compound, symmetry, system, method, remark, result, observed
tantalum tungsten arsenide (TaWAs2), "Pmn21, orthorhombic", -, HSE06 hybrid DFT, -, calculated band gap 0.0 eV, -
Np2Ni2In, P4/mbm, "(100) surface, 3.5 Å film", r2SCAN meta-GGA, not the ground state, total magnetic moment per atom 1.7 μB per atom, -
ordered CdS0.2Se0.8, "I-4, tetragonal", "(100) surface, thickness t = 14.3 Å", GGA-PBEsol, -, ionisation energy 5.6 eV, -
zirconium nickel silicide (ZrNi6Si4), "P-6m2, hexagonal", "Al replacing Si (6-fold site), 1-in-12 replacement", r2SCAN meta-GGA, -, electronic DOS in a window of about ±0.4 eV centered on the Fermi energy 0.481 states/eV per atom, -
Mg-Pd-In compound Mg3PdIn, -, "thin film exposing the (001) face, about 9 Å thick, orientation given in the ordered crystal's axes, with thallium in place of the outermost indium", HSE06 hybrid DFT, doubtful, electronic DOS in a window of about ±0.2 eV centered on the Fermi energy 0.370 states/eV per atom, -
W-Rh compound WRh3, "Pmmn, orthorhombic", "(001) surface, thickness t = 14.2 Å", rev-vdW-DF2, -, vacuum work function 5.0 eV, -
Co-Al compound Co2Al3, "P-3m1, trigonal", -, GGA-PBEsol, -, electronic DOS in a window of about ±0.4 eV centered on the Fermi energy 0.739 states/eV per atom, -
AlB2-type YSi2, -, "Ge replacing Si, 1-in-16 replacement", N12, -, energy of substitution 0.4 eV, -
B4P2AsSb, Cm, -, HSE03, -, calculated band gap 1.1 eV, -
CoNi2, C2/c, "(010) surface, 11.0 Å film", MACE-MPA-0 (machine-learned potential), -, surface energy per unit area 2.7 J/m^2, -
Mg-Sn compound Mg7Sn, "I4/mmm, tetragonal", -, GGA-PBEsol, -, lowest zone-center optical phonon frequency (negative if imaginary) 89.37 1/cm, -
GeSb2Te4, "R3m, rhombohedral", "Be replacing Sb (site 1 of 2), 1-in-8 replacement", r²SCAN+rVV10, -, lattice parameter along the a axis 4.183 Å; unit-cell edge length c 43.01 Å; mean dopant-site bond length (CN = 6) 3.034 Å; relative change in volume per atom -1.838 %, -
copper iron aluminum oxide (Cu2FeAlO4), "P-3m1, trigonal", "(11-20) surface, thickness t = 7.0 Å", r2SCAN meta-GGA, -, ionisation energy 4.8 eV, -
Nb-Au compound NbAu2, "P6/mmm, hexagonal", "Cr replacing Nb, 1-in-9 replacement", GGA-PBEsol, -, electronic DOS in a window of about ±0.4 eV centered on the Fermi energy 0.427 states/eV per atom; spin polarization near E_F 16.21 %; total magnetization of the cell 2.947 Bohr magnetons; maximum local spin moment 3.239 Bohr magnetons, -
barium strontium copper germanide (BaSrCuGe), "R3m, rhombohedral", "(11-20) surface, thickness t = 10.8 Å", HSE06 hybrid DFT, -, calculated band gap 0.0 eV, -
ordered Ga0.25Al0.75As0.75Sb0.25, "P3m1, trigonal", "(11-20) surface, thickness t = 10.2 Å", HISS, -, E_vac − E_CBM 3.8 eV, -
La3IrPd2Sn3, P-62m, "(10-10) surface, 6.5 Å film", HSE06 hybrid DFT, doubtful: it includes the strain energy of another functional's geometry, surface energy per unit area 1.1 J/m^2, -
moganite (SiO2), C2/c, "Zn substituting for Si (site 2 of 2), 1 in 18", HLE17, -, total magnetization of the cell 2.001 Bohr magnetons; maximum local spin moment 0.460 Bohr magnetons, -
GaCr2C MAX phase, -, "Au replacing Ga, 1-in-8 replacement", HSE06 hybrid DFT, -, electronic DOS in a window of about ±0.4 eV centered on the Fermi energy 0.206 states/eV per atom; spin polarization near E_F -12.20 %; total magnetization of the cell 29.13 Bohr magnetons; maximum local spin moment 2.062 Bohr magnetons, -
Ba-Sc-Au compound BaScAu, "P4/nmm, tetragonal", "(101) surface, thickness t = 12.1 Å", r2SCAN meta-GGA, -, surface energy per unit area 0.8 J/m^2, -
Ti-Co-Ir compound Ti4CoIr3, "Cmmm, orthorhombic", -, GGA-PBEsol, -, total magnetic moment per atom 0.2 μB per atom, -
zinc blende GaP, -, "vanadium replacing Ga, 1-in-27 replacement", PBEsol+DMFT, -, largest long-lived d-shell local moment in the paramagnetic state 2.140 Bohr magnetons; highest instantaneous on-site magnetic moment of the d electrons 2.507 Bohr magnetons, -
Ga2NAs, "R3m, rhombohedral", -, WC, doubtful, electronic DOS in a window of about ±0.4 eV centered on the Fermi energy 0.121 states/eV per atom, -
MnFe2CoPt2, P4mm, "(110) surface, 7.4 Å film", GGA-PBEsol, -, average nearest-neighbor distance 2.471 Å; separation of the film's two opposite outermost atomic planes 5.697 Å; minimum interatomic distance 2.310 Å, -
HgCd2S2Te, "I-4m2, tetragonal", "(100) surface, thickness t = 10.8 Å", sX-LDA, -, calculated band gap 1.2 eV, -
A15 SnTa3, -, "Ru replacing Sn, 1-in-8 replacement", GGA-PBEsol, -, electronic DOS in a window of about ±0.4 eV centered on the Fermi energy 0.930 states/eV per atom, -
Pt-Ga-Bi compound Pt5GaBi, "P4/mmm, tetragonal", "Sb replacing Bi, 1-in-4 replacement", r²SCAN+SOC, doubtful: it includes the strain energy of another functional's geometry, energy of substitution -1.0 eV, -
Bi2SbTe, R-3m, "(11-20) surface, 9.2 Å film", HSE06 hybrid DFT, doubtful: it includes the strain energy of another functional's geometry, surface energy per unit area 0.2 J/m^2, -
ordered Mg2Sn0.5Si0.5O4, "C2/m, monoclinic", "neutral Si-on-Mg antisite defect (4-fold site), cell size N_atoms = 28", SCAN+rVV10, -, calculated largest gap near E_F 1.865 eV; calculated highest occupied to lowest unoccupied eigenvalue gap 1.038 eV, -
lead tin sulfide (Pb5Sn3S8), "Pmm2, orthorhombic", -, HSE06 hybrid DFT, -, calculated band gap 0.4 eV, -
strontium zinc oxide (SrZnO2), "R-3m, rhombohedral", -, HSE06 hybrid DFT, -, calculated largest gap near E_F 3.812 eV; calculated highest occupied to lowest unoccupied eigenvalue gap 3.812 eV, "SrZnO2 (Pnma): band gap = 3.95 eV (nanostructure, optical absorption edge)"
iron manganese tin nitride (Fe2MnSnN), "P4/mmm, tetragonal", "Ga replacing Sn, 12.5% Ga-doped", GGA-PBEsol, "doubtful: the cells may be in different spin or electronic states, so their differences needn't come from the stated change", electronic DOS in a window of about ±0.4 eV centered on the Fermi energy 0.976 states/eV per atom; spin polarization near E_F -23.19 %, -